CeMn2Si2 (I4/mmm): theory against experiment

Lattice constant c. In the lab it is 10.523 Å (ThCr2Si2 type, powder, X-ray diffraction) and 10.519 Å (X-ray diffraction). Calculations give 10.25 Å with DFT-PBEsol.

Lattice constant a. Measurements give 4.009 Å (X-ray diffraction) and 4.01 Å (ThCr2Si2 type, powder, X-ray diffraction). Calculations give 3.896 Å with DFT-PBEsol.